Calculated properties

NiCdMgO3 in Cmcm | PBEsol | density of states N(E) averaged over approximately E_F ± 0.4 eV 0.297 states/eV per atom | spin polarisation near the Fermi level -44.34 % | largest atomic spin magnetic moment 1.191 Bohr magnetons
ZnBe2Br6 in C222 | r2SCAN | calculated E_gap 4.3 eV
WMoS2Te2 in P-6m2, +1.5% biaxial strain in the (0001) plane | optB88-vdW | energy difference ΔE with respect to the unstrained lattice 6.419 meV/atom | mean in-plane stress σ_∥ (positive = tensile) 2.976 GPa
GaSc5N6 in P-6m2 | PBEsol | transverse acoustic velocity v_T in polycrystalline form 4.122 km/s | Debye temperature from elastic constants 586.8 K
Nb4W3 in R3m | PET-OMat-S (machine-learned potential) | elastic constant C11 251.9 GPa | elastic constant C12 190.1 GPa | elastic constant C13 158.4 GPa | elastic constant C33 288.8 GPa | elastic constant C44 -54.44 GPa
rock-salt RbCl, at 4.5 GPa | MACE-MPA-0 (machine-learned potential) | cell volume per atom 31 Å^3/atom; vs experiment: RbCl (Fm-3m) at ambient pressure: volume = 35.60 Å³/atom (diffraction)
Mg3CTe in Pm-3m | r2SCAN | calculated lowest direct bandgap 1.175 eV
ordered Hg0.75Zn0.25Te in P-4m2 | PBE | cell volume per atom 35 Å^3/atom